Computed values

As measured, GeBi2Te4 (alloy, R-3m) has a band gap of 0.18 eV (10 K, photon-energy-dependent ARPES). GeBi$_{2}$Te$_{4}$ [R-3m] (R-3m ordering, 20% unlike pairs) was studied in DFT-LDA, where its calculated band gap equals 0.00 eV.

Within DFT (PBEsol), MnIrCoSn [F-43m] (uniaxial [110] strain of -2%) is found to have a density of 12.45 g/cm³, a mean distance to the nearest neighbour of 2.621 Å, a shortest distance from Mn to its first shell of neighbours of 2.616 Å, a longest distance from Mn to its first shell of neighbours of 2.665 Å and a mean transverse strain of 0.737 %.

Hf$_{6}$CoSe$_{2}$ [P-62m] (under uniaxial strain of +2.4% in the [1-100] direction, other dimensions fixed) was studied in PBEsol+DMFT, where its largest lasting moment of a d shell in the paramagnet equals 0.102 μB, its largest instantaneous moment of a d shell equals 1.440 μB and its mass enhancement of the quasiparticles equals 1.046.

Within HSE06+D3, rhombohedral Bi$_{2}$Te$_{3}$ [R-3m] (uniaxial [0001] strain of +2.4%) is found to have a mean transverse strain of -0.395 %.

Re$_{4}$CrSi$_{3}$ [I4/mcm] was studied in DFT (PBEsol), where its volume equals 13.0 Å³/atom.

Within MS2, RhAl [P2$_{1}$3] is found to have a volume of 13.7 Å³/atom.

Within SOGGA, Ti$_{5}$Mo$_{4}$Ir [P4/mmm] is found to have a density of states within about 0.2 eV of the Fermi level of 1.228 states/eV per atom.

BeMgO$_{2}$ [I-42d] was studied in r2SCAN meta-GGA, where its volume equals 9.0 Å³/atom.

LiGa$_{3}$As$_{2}$Se$_{2}$ [P-4m2] was studied in DFT (PBEsol), where its lowest optical phonon at the zone centre (negative if imaginary) equals 53.18 cm⁻¹.

In$_{4}$Ga$_{2}$AlP$_{7}$ [R3m] was studied in PET-MAD-S 1.6 (machine-learned potential), where its elastic constant C44 equals 33.10 GPa, its Poisson's ratio (Hill average) equals 0.275, its Vickers hardness (empirical estimate) equals 5.565 GPa, its longitudinal speed of sound in a polycrystal equals 5.273 km/s, its transverse speed of sound in a polycrystal equals 2.936 km/s and its elastic Debye temperature equals 340.4 K.

CeRh3B [Pm-3m] was studied in DFT (PBEsol) (remark: doubtful: the average over energy may be far from the value at the Fermi level itself, and can even change the other way), where its density of states within about 0.2 eV of the Fermi level equals 2.483 states/eV per atom.

Mg$_{3}$Hg$_{3}$S$_{2}$Te$_{4}$ [P3m1] was studied in PET-MAD-S 1.6 (machine-learned potential) (remark: without LO-TO splitting), where its highest zone-center phonon equals 363 cm-1.

Pb$_{2}$Sn$_{3}$O$_{8}$ [C2/m] was studied in SevenNet-l3i5 (machine-learned potential) (remark: without LO-TO splitting), where its highest zone-center phonon equals 555 cm-1.

Within rVV10, C$_{5}$H$_{4}$N$_{2}$O$_{2}$ [P2$_{1}$/m] (under 1 GPa) (remark: without LO-TO splitting) is found to have a highest zone-center phonon of 3192 cm-1.

Within HSE06 hybrid DFT, Ba$_{6}$Ni$_{5}$O$_{15}$ [R32] is found to have a calculated band gap of 2.49 eV.

Within r2SCAN meta-GGA, Pt16ZrBi [C2/m] is found to have an elastic Debye temperature of 240.3 K.

GaAl$_{6}$BN$_{8}$ [P3m1] (cell parameters taken from InAl$_{6}$BN$_{8}$) was studied in rev-vdW-DF2, where its calculated band gap equals 3.28 eV.

Within r2SCAN meta-GGA, Pd$_{5}$Ag [C2/m] ((001)-plane biaxial strain: +2%, cell clamped out of plane) is found to have a calculated band gap of 0.00 eV.

Within r2SCAN meta-GGA, Mg2Hg2S3Te [Pmmm] is found to have a formation energy of -0.69 eV/atom.

Within AM05, CaCoNi$_{2}$Ga$_{4}$ [R-3m] ((10-10) biaxial strain, ε = +0.75%) is found to have a density of states within about 0.2 eV of the Fermi level of 0.535 states/eV per atom.

MgCdSe$_{2}$ [P-4m2] was studied in HSE06 hybrid DFT, where its calculated smallest direct gap equals 2.378 eV, its shear modulus (Hill average) equals 16.96 GPa, its Young's modulus (Hill average) equals 45.71 GPa, its elastic constant C11 equals 78.16 GPa, its elastic constant C12 equals 29.58 GPa and its elastic constant C13 equals 43.65 GPa.

HP1-SiS$_{2}$ [P2$_{1}$/c] (under uniaxial strain of -3.6% in the [001] direction, other dimensions fixed) was studied in vdW-DF-C09, where its electron effective mass equals 0.50 m_e.

Within LAK, CuSb [P21/m] is found to have a density of states within about 0.2 eV of the Fermi level of 0.392 states/eV per atom and a mean Fermi velocity of 9.933 10⁵ m/s.

Li$_{2}$TlAsS$_{4}$ [I-42m] ((100)-plane biaxial strain: +1.5%, cell clamped out of plane) was studied in r2SCAN meta-GGA, where its onset of strong absorption (10 per μm) equals 3.194 eV, its reflectance at 589 nm equals 20.93 %, its refractive index at 589 nm equals 2.686, its extinction coefficient at 589 nm equals 0.056, its refractive index at 193 nm equals 2.168 and its extinction coefficient at 193 nm equals 1.887.

Within PET-MAD-S 1.6 (machine-learned potential), Mg2HfZrN4 [P2/m] is found to have a shear modulus (Hill average) of 136.2 GPa, a Young's modulus (Hill average) of 327.8 GPa, a Poisson's ratio (Hill average) of 0.203, a longitudinal speed of sound in a polycrystal of 7.300 km/s, a transverse speed of sound in a polycrystal of 4.454 km/s and an elastic Debye temperature of 652.3 K.

Fe$_{8}$Zn [I4/mmm] was studied in r2SCAN meta-GGA, where its volume equals 11.9 Å³/atom.

Within OFR2, ScLiAlSn [Pmmm] (cell parameters taken from ScAgAlSn) is found to have a density of states within about 0.2 eV of the Fermi level of 0.302 states/eV per atom and a mean Fermi velocity of 6.562 10⁵ m/s.

ZrNbN [P4/nmm] was studied in vdW-DF-cx, where its density of states within about 0.2 eV of the Fermi level equals 0.471 states/eV per atom.

Within r2SCAN meta-GGA, TiPtGe [P-43m] is found to have a density of 9.566 g/cm³, a mean distance to the nearest neighbour of 2.576 Å and a lattice constant a of 6.029 Å.

Within MACE-MPA-0 (machine-learned potential), Ti$_{3}$IrCo$_{2}$ [P-3m1] is found to have a formation energy of -0.56 eV/atom.

Y4Rh3Pt [P4/mmm] was studied in r2SCAN meta-GGA, where its volume equals 20.2 Å³/atom.

MnAl$_{12}$ [Im-3] was studied in r2SCAN meta-GGA, where its volume equals 15.6 Å³/atom.